Simulation summary

## AuBi7K24Cl48 [P-1]
HSEsol results
V/N: 31.4 Å^3/atom

## MoSi2P4 [R3m]
r2SCAN results
V/N: 19.1 Å^3/atom

## ThYCaSb3 [Imm2]
r2SCAN results
V/N: 31.9 Å^3/atom

## TiSnWO7 [P21/c]
r2SCAN+rVV10 results
V/N: 11.4 Å^3/atom

## Th3PuTiN5 [Imm2]
r2SCAN results
V/N: 15.8 Å^3/atom

## sodium aluminate [Pbca]
r2SCAN results
V/N: 12.0 Å^3/atom

## CdCu2O4 [I41/amd]
r2SCAN results
V/N: 12.2 Å^3/atom

## Ag2PbP2 [Cmcm], no spin
r2SCAN results
V/N: 21.7 Å^3/atom

## Ta4Sn3O16 [I-43m]
HSE06 results
V/N: 14.0 Å^3/atom

## LaSb3S6 [P21/c]
HSEsol results
V/N: 24.2 Å^3/atom

## chromium monocarbide [Fm-3m]
r2SCAN results
V/N: 8.9 Å^3/atom

## K3SiF7 [P4/mbm]
r2SCAN results
V/N: 14.6 Å^3/atom

## wurtzite aluminum nitride [P63mc]
r2SCAN results
V/N: 10.4 Å^3/atom
experimental value: volume = 10.43 Å³/atom (diffraction)

## MgHPO3·H2O [Ama2]
r2SCAN+U+rVV10 results
V/N: 9.7 Å^3/atom

## tin sesquisulfide [R-3]
r2SCAN+rVV10 results
V/N: 25.0 Å^3/atom
experimental value: Sn2S3 (Pnma): volume = 23.34 Å³/atom (diffraction)

## Sn3Cu4Sb [P3m1]
r2SCAN+rVV10 results
V/N: 18.8 Å^3/atom

## litharge-type tin monoxide
r2SCAN results
V/N: 18.0 Å^3/atom
experimental value: volume = 17.48 Å³/atom (diffraction)

## TaNbC [P-3m1]
r2SCAN results
V/N: 14.0 Å^3/atom

## AlBaSi [P213]
r2SCAN results
V/N: 28.1 Å^3/atom

## In2Mn2O7 [Fd-3m]
r2SCAN+U results
V/N: 10.5 Å^3/atom

## Ga2MgCuSi3BN8 [Pc]
HSE06 results
V/N: 9.7 Å^3/atom

## Zn8Be8Ge16PN31 [P1]
B3LYP results
V/N: 10.7 Å^3/atom

## Cu14Al14TeS27 [Pm], no spin
r2SCAN results
V/N: 18.6 Å^3/atom

## Be10Cd9PbTe20 [I-4]
r2SCAN+rVV10 results
V/N: 28.2 Å^3/atom

## Li2Ta5Ru3Ir3Al2Sn3 [Imm2]
r2SCAN results
V/N: 16.5 Å^3/atom

## Be8Co4Ta3 [Fm-3m]
r2SCAN results
V/N: 10.4 Å^3/atom

## Au3La4Ge [Pmm2]
r2SCAN results
V/N: 27.8 Å^3/atom

## PaBO4 [I41/amd]
r2SCAN results
V/N: 10.9 Å^3/atom

## Zn9Mg34Nd3Ca9Li3 [R3m]
r2SCAN results
V/N: 23.7 Å^3/atom

## Zr12BaC9O6 [P4/mmm]
r2SCAN results
V/N: 13.7 Å^3/atom

## BeMgF4 [I41/amd]
r2SCAN results
V/N: 9.6 Å^3/atom

## Y2LaN3 [P61]
r2SCAN results
V/N: 18.6 Å^3/atom